Simulation summary

As measured, NbO2 (I41/a) has a volume of 11.71 Å³/atom (diffraction).
Task: estimate the DFT-r2SCAN result for niobium dioxide (NbO2) (P21/c).
Answer: volume 11 A^3/atom

Task: estimate the DFT-r2SCAN result for Cr5Co7Ga4 (P-43m).
Answer: elastic shear modulus 88 GPa and elastic modulus 229 GPa

Task: estimate the r2SCAN+U result for the (011) surface of manganese metasilicate clinopyroxene.
Answer: specific surface energy 1.1 J m⁻²

Q: What does r2SCAN+rVV10 give for NaMoAsS (R3m)?
A: The magnetization M is 0.0 μB per atom.

Task: estimate the G0W0@r2SCAN result for thorium nitride iodide (ThNI) (Pnma).
Answer: calculated direct–fundamental quasiparticle gap difference (G₀W₀, electron–hole interaction neglected) 0.32 eV

Q: What does DFT-r2SCAN give for MgAlGeN3 (P21)?
A: The calculated electronic band gap is 3.6 eV.

Task: estimate the DFT-r2SCAN result for Mo5N4 (P63/mmc).
Answer: volume 11 A^3/atom

Task: estimate the DFT-r2SCAN result for CuHfVO5 (Cmc21).
Answer: formation enthalpy -2.5 eV per atom

Q: What does r2SCAN+U give for 1T-Li2NiO2?
A: The formation enthalpy is -1.7 eV per atom.

Q: What does r2SCAN+rVV10 give for GaSnO2 (P-3)?
A: The magnetization M is 0.0 μB per atom.

Task: estimate the DFT-r2SCAN result for Ti2NiGe2 (Pm).
Answer: ρ 6.46 g/cc, E_compound − E_competing phases 81 meV per atom, energy of cohesion 4.99 eV per atom and density of states at the Fermi energy 0.25 per eV per atom

Q: What does DFT-r2SCAN give for NiBe2 (I4/mmm)?
A: The ρ is 5.01 g/cc, the E_compound − E_competing phases is 32 meV per atom, the energy of cohesion is 4.40 eV per atom and the density of states at the Fermi energy is 0.27 per eV per atom.

Task: estimate the DFT-r2SCAN result for Cs4(CN)Cl3 (Aem2).
Answer: volume 32 A^3/atom

Task: estimate the r2SCAN+U result for Na4FeOsW2O12 (P-1).
Answer: ρ 6.71 g/cc and E_compound − E_competing phases 44 meV per atom

Q: What does DFT-r2SCAN give for ordered Mg0.25Zn0.75O (I4/mmm)?
A: The ρ is 6.14 g/cc, the E_compound − E_competing phases is 74 meV per atom and the energy of cohesion is 4.08 eV per atom.

Q: What does DFT-r2SCAN give for Ba2RuO6 (C2/m)?
A: The maximum local magnetic moment is 1.17 μB, the volume magnetization μ_0M is 0.26 T, the modulus of the electron spin polarization P(E_F) is 57 % and the energy of the lowest non-ferromagnetic order relative to the ferromagnetic state is 9 meV per magnetic atom.